DFT results

1. O3-NaTiO2: HSE computed minimum vertical gap between the valence and conduction bands 1.94 eV
2. orthorhombic Ca2(BF4)3Cl (space group C222_1): r²SCAN computed minimum vertical gap between the valence and conduction bands 6.36 eV
3. monoclinic K4Ra2SnAs4 (space group Cc): r²SCAN computed minimum vertical gap between the valence and conduction bands 0.79 eV, computed energy gap including spin-orbit interaction 0.72 eV
4. IrSBr (space group Pmmn): HSE computed minimum vertical gap between the valence and conduction bands 1.14 eV
5. SmErCl6 (space group P-6): HSE (remark: 4f levels left out) computed minimum vertical gap between the valence and conduction bands 5.32 eV
6. trigonal SnP7 (space group P-3): HSE computed minimum vertical gap between the valence and conduction bands 2.27 eV
7. tetragonal Cd2SiS4 (space group I-4): r²SCAN computed minimum vertical gap between the valence and conduction bands 2.80 eV
8. tetragonal CaBi3O4Cl3 (space group I4mm): HSE computed minimum vertical gap between the valence and conduction bands 2.32 eV
9. CaBiO2Br (space group P21/m): HSEsol computed minimum vertical gap between the valence and conduction bands 4.88 eV, density 5.87 g/cc, decomposition energy (negative if stable) -88 meV/atom
10. marcasite-type RuSb2 (space group Pnnm): HSE computed minimum vertical gap between the valence and conduction bands 0.92 eV [measured: smallest direct gap = 0.79 eV (orthorhombic marcasite-type, single crystal, along c, infrared reflectivity)]
11. RbLiWO4 (space group F-43m): r2SCANh computed minimum vertical gap between the valence and conduction bands 5.54 eV, density 3.84 g/cc, decomposition energy (negative if stable) 37 meV/atom
12. tetragonal Li4IrO5 (space group I4/m): GGA-PBE computed minimum vertical gap between the valence and conduction bands 0.16 eV
13. half-Heusler ZrRhBi: HSE computed minimum vertical gap between the valence and conduction bands 1.82 eV
14. monoclinic RbNaCu6S4 (space group Cm): r²SCAN computed minimum vertical gap between the valence and conduction bands 0.51 eV
15. CsMg2F5 (space group I41md): GGA-PBE computed minimum vertical gap between the valence and conduction bands 5.73 eV
16. defect chalcopyrite HgGa2Se4 (space group I-4): HSEsol computed minimum vertical gap between the valence and conduction bands 1.85 eV, density 6.18 g/cc [measured: smallest direct gap = 1.95 eV (thiogallate, 300 K, optical), density = 6.1 g/cm³ (direct experimental density, not x-ray)]
17. orthorhombic Sr3BiMn3N3 (space group Fmmm): r²SCAN computed minimum vertical gap between the valence and conduction bands 0.42 eV
18. trigonal TeSe2 (space group P-3m1): HSE computed minimum vertical gap between the valence and conduction bands 0.33 eV
19. cubic Li2CuSb (space group F-43m): r²SCAN computed minimum vertical gap between the valence and conduction bands 1.44 eV
20. sulvanite-type Cu3NbTe4: HSE computed minimum vertical gap between the valence and conduction bands 2.02 eV
21. rhombohedral Cu3TeS3Cl (space group R3m): HSE computed minimum vertical gap between the valence and conduction bands 1.91 eV
22. trigonal CaMgMo2N4 (space group P-3m1): HSE computed minimum vertical gap between the valence and conduction bands 1.94 eV
23. orthorhombic NaSr2YSe4 (space group Cmmm): HSE computed minimum vertical gap between the valence and conduction bands 2.94 eV
24. orthorhombic Hf2IBr3 (space group Pmn2_1): HSE computed minimum vertical gap between the valence and conduction bands 1.17 eV
25. orthorhombic LiB6C (space group Amm2): r²SCAN computed minimum vertical gap between the valence and conduction bands 1.55 eV
26. tetragonal LuAgS2 (space group I4_1md): HSE computed minimum vertical gap between the valence and conduction bands 3.15 eV, density 6.75 g/cc, decomposition energy (negative if stable) 28 meV/atom
27. monoclinic Y3SbSe6 (space group P2_1/m): HSE computed minimum vertical gap between the valence and conduction bands 1.93 eV
28. NaTl2Fe3O6 (space group P1): HSE computed minimum vertical gap between the valence and conduction bands 3.46 eV
29. rhombohedral BaCd2(PO4)2 (space group R-3): HSE computed minimum vertical gap between the valence and conduction bands 4.48 eV
30. orthorhombic Li2MnSe2 (space group Fdd2): HSE computed minimum vertical gap between the valence and conduction bands 3.79 eV
31. rhombohedral Na4BaP2 (space group R-3m): HSE computed minimum vertical gap between the valence and conduction bands 1.62 eV
32. tetragonal rhenium(V) chloride (space group I4/m): r2SCAN+rVV10 computed minimum vertical gap between the valence and conduction bands 0.46 eV